First-principles data

Compound; Symmetry; System; Theory; Result; experiment
CdSiAs2; P3m1, trigonal; at 2 GPa; DFT (LDA); "length of lattice vector a 3.959 Å; cell length c 6.729 Å; calculated density 5.278 g cm⁻³; average nearest-neighbor distance 2.369 Å"; CdSiAs2 (chalcopyrite, I-42d) at ambient pressure: density 5.12 g/cm³ (X-ray density, X-ray diffraction)
Ba2CuTeO6; I4/mmm, tetragonal; -; DFT-PBE; atomic volume 15 Å³ per atom; Ba2CuTeO6 (I4/m): volume 13.50 Å³/atom (diffraction)
BaSrZrGeO6; F-43m; -; rigid-ion Morse (force field); K_0 187 GPa; -
2H-BaMnO3; P63/mmc; -; DFT-r2SCAN; largest on-site spin moment 2.776 Bohr magnetons; ordered moment 1.31 μB (for Mn, 1.7 K, neutron powder diffraction)